WC run on Ta3WSe8 (tantalum tungsten selenide) in Cmmm finished: density of states within about 0.4 eV of the Fermi energy = 0.591 states/eV per atom
r²SCAN run on SnFeGe (tin iron germanide) in Ima2, spins ferromagnetic finished: density of states within about 0.4 eV of the Fermi energy = 0.446 states/eV per atom, spin polarization P close to the Fermi level = -11.80 %, maximum local spin moment = 2.235 μ_B
r2SCAN+rVV10 run on NbW2MoTe8 (niobium tungsten molybdenum telluride) in P-6m2 finished: density of states within about 0.4 eV of the Fermi energy = 0.256 states/eV per atom
AM05 run on Mo5B2Si in I4/mcm, at 10 GPa finished: density of states within about 0.4 eV of the Fermi energy = 0.589 states/eV per atom
PBE run on Nb2CN in I4/mmm finished: density of states within about 0.4 eV of the Fermi energy = 0.451 states/eV per atom, energy relative to the ordered P4/nmm structure = -6.422 meV per atom
PBEsol run on intermetallic Ti3NbCo8 in R3m, -1.5% biaxial strain in the (11-20) plane (remark: doubtful) finished: density of states within about 0.4 eV of the Fermi energy = 1.392 states/eV per atom
AM05 run on CuAl2-type chromium diantimonide in I4/mcm, no spin finished: density of states within about 0.4 eV of the Fermi energy = 1.099 states/eV per atom
r2SCAN+rVV10 run on W3ZrSe8 (tungsten zirconium selenide) in Pmm2 finished: density of states within about 0.4 eV of the Fermi energy = 0.264 states/eV per atom
PBE run on W5N6 in P63/mcm, on the lattice of Ta5N6 finished: density of states within about 0.4 eV of the Fermi energy = 0.452 states/eV per atom
PBEsol run on CuInSnO4 (copper indium tin oxide) in Pmc2_1 finished: density of states within about 0.4 eV of the Fermi energy = 0.198 states/eV per atom
PBEsol run on intermetallic NiFe in R-3m finished: density of states within about 0.4 eV of the Fermi energy = 1.394 states/eV per atom, maximum local spin moment = 1.520 μ_B; vs measured: NiFe (alloy, Fm-3m): ordered moment = 2.6 μB (for Fe, neutron diffuse scattering)
TPSS run on ZnMnTe2 (zinc manganese telluride) in Pmmm finished: density of states within about 0.4 eV of the Fermi energy = 0.252 states/eV per atom, maximum local spin moment = 4.035 μ_B
rev-vdW-DF2 run on W2Sn2Se3Te5 in P3m1 finished: density of states within about 0.4 eV of the Fermi energy = 0.398 states/eV per atom
WC run on Nb4Ta4As3P5 in Pm, +1.6% uniaxial strain along [100] finished: density of states within about 0.4 eV of the Fermi energy = 0.241 states/eV per atom
PBEsol run on WMoN2 in P3m1, +1.5% biaxial strain in the (0001) plane finished: density of states within about 0.4 eV of the Fermi energy = 0.393 states/eV per atom
PBE run on LiVO2 (lithium vanadium oxide) in I4_1/amd, +2.4% uniaxial strain along [110], other dimensions held finished: density of states within about 0.4 eV of the Fermi energy = 0.536 states/eV per atom, maximum local spin moment = 1.542 μ_B, ΔE vs. the undeformed cell = 3.164 meV per atom, applied uniaxial stress (σ > 0 for tension) = 4.913 GPa